At the PBEsol level, cubic NbSnO$_{3}$ [Pm$\bar{3}$m, no. 221] shows a formation energy of -2.02 eV per atom.

At the PBE level, Hf5CrN6 [P4/mmm] (remark: doubtful: it includes the strain energy of another functional's geometry) shows a formation energy of -1.62 eV per atom.

At the PBE level, L21 SnMnRh$_{2}$ shows a formation energy of -0.43 eV per atom.

According to LAK, monoclinic ordered Ta$_{0.5}$Nb$_{0.5}$P [Pc, no. 7] (remark: doubtful: it includes the strain energy of another functional's geometry) has a formation energy of -0.95 eV per atom.

At the revPBE level, monoclinic Al$_{2}$InSb$_{3}$ [Cm, no. 8] (ordered Cm structure with 50% unlike-atom pairs) (remark: doubtful: it includes the strain energy of another functional's geometry) shows a formation energy of -0.16 eV per atom.

According to revPBE+D3(BJ), hexagonal K$_{3}$Cl$_{2}$Br [P$\bar{6}$m2, no. 187] has a formation energy of -2.10 eV per atom.

At the revPBE level, tetragonal LaLiSb$_{2}$O$_{7}$ [I$\bar{4}$m2, no. 119] (remark: doubtful: it includes the strain energy of another functional's geometry) shows a formation energy of -1.67 eV per atom.

According to r²SCAN, HfZr2N3 [P-3m1] has a formation energy of -2.00 eV per atom.

According to PBEsol, tetragonal AuCs$_{2}$F$_{4}$ [I4/mmm, no. 139] (remark: doubtful: it includes the strain energy of another functional's geometry) has a formation energy of -1.94 eV per atom.

At the PET-OMat-S (machine-learned potential) level, RhNiCuAl3 [Cmcm] shows a formation energy of -0.49 eV per atom.

At the PBE+rVV10L level, tetragonal PbTiO3 [P4mm] (remark: doubtful: it relaxed to a cell whose proportions differ from the given one's by over 8%) shows a formation energy of -2.42 eV per atom. Experimentally, it has a formation enthalpy of -1191 kJ/mol, or -2.468 eV/atom (single crystal, 298 K, Knudsen effusion mass spectrometry with DSC heat capacities).

At the PBE level, PdPtGe2 [Pmc21] shows a formation energy of -0.44 eV per atom.

At the PBEsol level, rhombohedral Zn$_{3}$Pb$_{2}$S$_{4}$Se [R3m, no. 160] shows a formation energy of -0.54 eV per atom.

At the WC level, monoclinic PbSi$_{7}$ [Pm, no. 6] (remark: doubtful: it includes the strain energy of another functional's geometry) shows a formation energy of 0.18 eV per atom.

At the PBEsol level, monoclinic NiCo$_{5}$Ir$_{2}$ [C2/m, no. 12] shows a formation energy of 0.04 eV per atom.

According to PBEsol, orthorhombic PdMnF$_{4}$ [Cmmm, no. 65] (ferromagnetic) has a formation energy of -1.70 eV per atom.

At the PET-OMAD-S (machine-learned potential) level, Nb4AsP3 [Fdd2] shows a formation energy of -1.00 eV per atom.

According to TPSS, tetragonal ordered Mg$_{0.625}$Cd$_{0.375}$S [P$\bar{4}$2m, no. 111] (remark: doubtful: it includes the strain energy of another functional's geometry) has a formation energy of -1.16 eV per atom.

At the SevenNet-l3i5 (machine-learned potential) level, RbNb4O5F [P4/mmm] shows a formation energy of -2.25 eV per atom.

According to RPBE, WC-type NbN has a formation energy of -1.19 eV per atom. In the lab, NbN (phase not stated) shows a formation enthalpy of -235.9 kJ/mol (298 K).

At the MACE-MPA-0 (machine-learned potential) level, hexagonal PVSe$_{4}$ [P$\bar{6}$m2, no. 187] (remark: doubtful: it includes the strain energy of another functional's geometry) shows a formation energy of -0.17 eV per atom.

At the r²SCAN level, Zr4HfC2N3 [I4/mmm] shows a formation energy of -1.67 eV per atom.

According to SCAN, tetragonal GePb$_{3}$ [P$\bar{4}$m2, no. 115] (remark: doubtful: it includes the strain energy of another functional's geometry) has a formation energy of 0.18 eV per atom.

According to PBE, EuPd2PAs [P4mm] has a formation energy of -0.83 eV per atom.